Computed values

Task: estimate the DFT (r2SCAN) result for the CaY4W2O12 (001) surface (C2/m).
Answer: specific surface energy 1.3 J/m^2

Q: What does r2SCAN+rVV10 give for the K4SnSe4 (210) surface (P-43n)?
A: The specific surface energy is 0.4 J/m^2.

Q: What does DFT (r2SCAN) give for the InTiMo2O6 (100) surface (Amm2)?
A: The work function is 5.2 eV.

Q: What does hybrid DFT (HSE06) give for Cs2H(NH2) (Pnna)?
A: The calculated smallest direct gap is 3.58 eV, the calculated Eg (with SOC) is 3.51 eV, the mass density is 3.26 g/cm³ and the energy above the convex hull of competing phases is 17 meV atom⁻¹.

Q: What does DFT (r2SCAN) give for Ni4In2RhRuO12 (R3)?
A: The largest atom-resolved magnetic moment is 1.48 Bohr magnetons and the energetic preference for ferromagnetism over the lowest-lying alternative ordering is -71 meV per magnetic atom.

Task: estimate the DFT (r2SCAN) result for TiB (Cmcm).
Answer: mass density 4.60 g/cm³, cohesive energy 6.33 eV per atom and N(EF) 0.464 per eV per atom
In the lab, TiB (Pnma) shows a cohesive energy of 6.05 eV per atom (298 K). In the lab, TiB (orthorhombic, Pnma) shows a density of 4.56 g/cm³ (theoretical (X-ray) density).

Q: What does optB86b-vdW give for KMg4SbTe3 (P-3m1)?
A: The formation energy from the elements is -0.8 eV per atom.

Q: What does DFT (r2SCAN) give for Y3Cu6Sn5 (Immm)?
A: The mean atomic volume is 19 A^3/atom.

Task: estimate the DFT (r2SCAN) result for KWO3F (P-6).
Answer: r2SCAN high-frequency relative permittivity 3.14

Task: estimate the DFT (r2SCAN) result for the Ba3Si6O12N2 (0001) surface (P-3).
Answer: specific surface energy 0.9 J/m^2

Q: What does r2SCAN+rVV10 give for Na2Y2Zr2N5 (P-3m1)?
A: The mass density is 4.74 g/cm³, the energy above the convex hull of competing phases is 28 meV atom⁻¹, the cohesive energy is 5.88 eV per atom and the N(EF) is 0.12 per eV per atom.

Q: What does the study of doping limits (r2SCAN, against HSE06's band edges) give for SrCuScS3 (Cmcm)?
A: The E_pin(p-type) − E_VBM is -0.38 eV and the n-type doping limit below the CBM is 0.43 eV.

Q: What does hybrid DFT (HSE06) give for Rb3NbO4 (P213)?
A: The calculated smallest direct gap is 5.11 eV, the calculated Eg (with SOC) is 5.10 eV, the mass density is 3.81 g/cm³ and the energy above the convex hull of competing phases is 14 meV atom⁻¹.

Q: What does r2SCAN+rVV10 give for NaThIr3Si3 (P4/nmm)?
A: The mass density is 10.68 g/cm³, the energy above the convex hull of competing phases is 17 meV atom⁻¹, the cohesive energy is 6.50 eV per atom and the N(EF) is 0.40 per eV per atom.

Task: estimate the r2SCAN+rVV10 result for La3Sb2N (Pnma).
Answer: modulus of rigidity (G) 32 GPa and tensile modulus 80 GPa

Task: estimate the r2SCAN+rVV10 result for Cs6RbSiAs7S15 (P1).
Answer: magnetization M 0.0 μB/atom

Task: estimate the rev-vdW-DF2 result for Li(AsF5)15(BF4) (P3m1).
Answer: mass density 3.03 g/cm³ and energy above the convex hull of competing phases 21 meV atom⁻¹

Task: estimate the DFT (r2SCAN) result for La2Rh (Pnnm).
Answer: magnetization M 0.0 μB/atom

Task: estimate the hybrid DFT (HSE06) result for LaMn3(SeO2F)(SeO3)7 (P1) (remark: the magnetic order is undecided).
Answer: largest atom-resolved magnetic moment 2.60 Bohr magnetons, magnetization 0.06 T and energetic preference for ferromagnetism over the lowest-lying alternative ordering -1 meV per magnetic atom

Task: estimate the r2SCAN+rVV10 result for the GaAlN2 (210) surface (Pna21).
Answer: specific surface energy 2.4 J/m^2

Q: What does DFT (r2SCAN) give for Ti3Tc2Ru (Cmmm)?
A: The bulk modulus B is 220 GPa.

Q: What does a learned potential, on slabs that it relaxed and DFT didn't give for Ir2(SeO3)3 (P63/m)?
A: The area-weighted surface energy of the Wulff shape (MLIP-relaxed slabs, no DFT relaxation) is 0.60 J/m^2, the area fraction of the dominant facet family in the Wulff shape (MLIP-relaxed slabs, no DFT relaxation) is 62 %, the equilibrium morphology flatness from MLFF-optimised slabs without DFT re-optimisation is 1, the equilibrium morphology elongation (slabs optimised with an ML potential, not with DFT) is 1.62 and the ECS sphericity from MLFF-relaxed slabs without DFT relaxation is 0.90.

Task: estimate the r2SCAN+rVV10 result for Zr5ZnSb2 (C2).
Answer: magnetization M 0.0 μB/atom

Task: estimate the RPBE result for the NbZn2Al (111) surface (P4/mmm).
Answer: DFT-RPBE OH adsorption energy -0.91 eV

Q: What does DFT (LDA) give for fergusonite YNbO4?
A: The modulus of rigidity (G) is 75 GPa and the tensile modulus is 196 GPa.

Q: What does DFT (r2SCAN) give for Zr3O (R32)?
A: The mean atomic volume is 18 A^3/atom.
In experiments on Zr3O (R-3c), the volume is 17.83 Å³/atom (diffraction).

Q: What does r2SCAN+rVV10 give for Cd7(BF4)2S6 (P-4)?
A: The mean atomic volume is 19 A^3/atom.

Q: What does DFT-PBEsol give for Ca3Sc4O9 (C2/m)?
A: The modulus of rigidity (G) is 80 GPa and the tensile modulus is 204 GPa.

Task: estimate the hybrid DFT (HSE06) result for GdCuHg7Zn7Se8S8 (Cm).
Answer: calculated energy band gap 0.9 eV

Q: What does r2SCAN+rVV10 give for CuAsS2 (R-3)?
A: The magnetization M is 0.0 μB/atom.

Q: What does DFT (LDA) give for Ti7CdC6H2 (R-3m)?
A: The mass density is 5.47 g/cm³, the energy above the convex hull of competing phases is 59 meV atom⁻¹ and the N(EF) is 0.22 per eV per atom.

Q: What does DFT (r2SCAN) give for the Sc5Th2Zr3C3N7 (100) surface (Cm)?
A: The specific surface energy is 0.6 J/m^2.